DFT results

MACE-MPA-0 (machine-learned potential) run on CoNi2Cu in P2/m, under uniaxial strain of -2.4% in the [010] direction finished: volume = 11.1 Å³/atom
PET-MAD-S 1.6 (machine-learned potential) run on CuYS2 in I-42d (remark: without LO-TO splitting) finished: highest zone-center phonon frequency = 320 cm-1
HSE06@PBE run on matlockite-type BaFBr finished: calculated band gap = 5.99 eV; vs experimental value: band gap 8.3 eV (excitation spectrum threshold)
MACE-MPA-0 (machine-learned potential) run on scheelite-type NaO4I in I41/a, at a pressure of 6 GPa finished: volume = 13.0 Å³/atom; vs experimental value: NaO4I (I41/a) at ambient pressure: volume 14.18 Å³/atom (diffraction)
DFT (PBEsol) run on MoVS4, sheet, -0.8% uniaxial strain in its plane, at right angles to a shortest lattice vector finished: density of states within about 0.2 eV of the Fermi level = 0.532 states/eV per atom, energy relative to the unstrained cell = 0.579 meV/atom, uniaxial stress, positive in tension = -0.845 N/m
PBE+rVV10L run on Sr3SnO4, sheet finished: calculated band gap = 0.56 eV
revPBE run on ScSnSe2I in I-4m2 finished: calculated smallest direct gap = 0.812 eV
DFT-LDA run on SnGe3O8 in C2/m, +1% [001] uniaxial strain, lateral dimensions fixed finished: calculated smallest direct gap = 1.372 eV
DFT (PBEsol) run on hexagonal perovskite CsMgCl3 finished: mean electron effective mass = 0.38 m_e
LAK run on GaP in F-43m, on the lattice of GaAs (remark: without LO-TO splitting) finished: highest zone-center phonon frequency = 302 cm-1; vs experimental value: unstrained GaP (F-43m): highest zone-centre phonon 364.2 cm⁻¹ (far-infrared ellipsometry)
DFT-LDA run on KF in Fm-3m, +0.5% uniaxial strain along [111] finished: energy relative to the unstrained cell = -0.096 meV/atom, uniaxial stress, positive in tension = 0.183 GPa
DFT-LDA run on ZnGeN2 in P21/c, +2% [100] uniaxial strain, lateral dimensions fixed finished: mean electron effective mass = 0.21 m_e
PBE+U run on RbFeSiO4 in Pna21 finished: formation energy = -2.51 eV/atom
DFT (PBEsol) run on Mg2Cu4S3Te3 in P3m1 finished: density of states within about 0.4 eV of the Fermi level = 0.532 states/eV per atom
DFT (PBEsol) run on CaY2CrO6 in R-3, -2% biaxial strain in the (0001) plane finished: strain normal to the (0001) plane = 1.152 %
EAM (force field) run on WMo2Al in Ama2, under uniaxial strain of -1.2% in the [001] direction finished: energy relative to the unstrained cell = 1.988 meV/atom, uniaxial stress, positive in tension = -3.176 GPa
PET-OMAD-S+D3(BJ) (machine-learned potential) run on wurtzite ZnSe in P63mc, +3% biaxial strain in the (0001) plane, other dimensions held finished: energy relative to the unstrained cell = 18.50 meV/atom, mean in-plane stress, positive in tension = 4.212 GPa
DFT (PBE) run on NbZr3O8 in I4/mmm finished: lowest optical phonon at the zone centre (negative if imaginary) = -201.4 cm⁻¹
DFT-LDA run on NaBiPI in R3m, on the lattice of AgBiPI finished: calculated smallest direct gap = 1.233 eV
DFT (PBEsol) run on ZrTi2N3 in P2/m, +2.4% [010] uniaxial strain, lateral dimensions fixed finished: density of states within about 0.4 eV of the Fermi level = 0.419 states/eV per atom, energy relative to the unstrained cell = 8.387 meV/atom, uniaxial stress, positive in tension = 11.03 GPa
MACE-MPA-0 (machine-learned potential) run on MgCdZnO3 in P3m1 (remark: without LO-TO splitting) finished: highest zone-center phonon frequency = 558 cm-1
RPBE run on B1 YN finished: volume = 15.1 Å³/atom; vs experimental value: volume 14.50 Å³/atom (diffraction)
DFT (PBEsol) run on YLuSi2O7 in C2 finished: formation energy = -3.29 eV/atom
PW91 run on TaSnS4, sheet (remark: doubtful) finished: density of states within about 0.2 eV of the Fermi level = 0.216 states/eV per atom